FrPb(CO3)F [P-6m2] was studied in r²SCAN, where its energy separation between the two highest valence bands equals 0.52 eV.

C16H20CoN14 [#2] was studied in r²SCAN+rVV10 shifted to the HSE06 gap, where its 589 nm refractive index along an indicatrix axis inclined at 46° to b equals 1.59, its 589 nm refractive index along an indicatrix axis inclined at 44° to b equals 1.68 and its principal refractive index at 589 nm (axis inclined 21° to c) equals 2.01.

B20 rhodium germanide [#198] was studied in r²SCAN, where its mean atomic volume equals 15 A^3/atom. Experiment gives RhGe (Pnma) a volume of 15.01 Å³/atom (diffraction).

Within r²SCAN, B20 rhenium monosilicide (remark: metallic, and in good metals electrons carry most of the heat) is found to have an electronic part of the thermal conductivity at 300 K derived from the electrical resistivity via the W–F law of 9.6 W/(m·K), a bulk-to-shear modulus ratio of 2.68, a longitudinal speed of sound of 5.51 km/s, a transverse wave speed cT of 2.75 km/s, an average acoustic velocity of 3.09 km/s, a θ_Debye of 385 K and a minimum phonon thermal conductivity of 1.1 W/(m·K). As measured, it has a Debye temperature of 420 K (FeSi type, calorimetric, extrapolated to 0 K).

Rh3NiTi8 [#123] was studied in r²SCAN, where its ε2^inter(0.5 eV) equals 57, its ε2^inter(0.75 eV) equals 59, its ε2^inter(1 eV) equals 42, its ε2^inter(1.25 eV) equals 36, its ε2^inter(1.5 eV) equals 31 and its ε2^inter(2 eV) equals 34.

Ru2AgCsO8 [#148] was studied in r²SCAN, where its local magnetic moment on Ag equals -0.08 Bohr magnetons and its local magnetic moment on Ru equals 0.42 Bohr magnetons.

Within r²SCAN+rVV10, LiZr3Se6 [P-3m1] is found to have a shortest Zr–Se distance of 2.67 Å and a shortest Li–Se distance of 2.72 Å.

Within r²SCAN, Ga8Ag2Pd [#12] is found to have a reflectivity (450 nm) of 75 %, a reflectivity (550 nm) of 76 %, a reflectivity (633 nm) of 76 % and a reflectivity (650 nm) of 76 %.

Within r²SCAN+rVV10 shifted to the HSE06 gap, Al2CaTe4 [#97] is found to have a refractive index extrapolated to infinite wavelength of 2.71, an ε_inf of 7.36, a n(589 nm) of 2.97, a birefringence Δn at long wavelengths of 0.212, a birefringence (λ = 589 nm) of 0.279 and a direct absorption edge (α = 1 μm⁻¹) of 2.95 eV.

Within r²SCAN, CeErS3 [P21/m] is found to have a shortest Er–S distance of 2.61 Å and a shortest Ce–S distance of 2.83 Å.

CoLa2CaSr [#123] was studied in r²SCAN, where its number of electrons outside the atoms per formula unit equals 0.23.

PuScCa2N4 [#10] was studied in r²SCAN shifted to the HSE06 gap, where its computed blueshift of the absorption onset from the bandgap equals 0.21 eV, its direct absorption edge (α = 10 μm⁻¹) equals 2.30 eV, its optical absorption coefficient for vertical transitions at a wavelength of 589 nm equals 3.0 per μm and its limiting efficiency of a 0.5-micrometre-thick solar cell based on the direct absorption spectrum equals 21.8 %.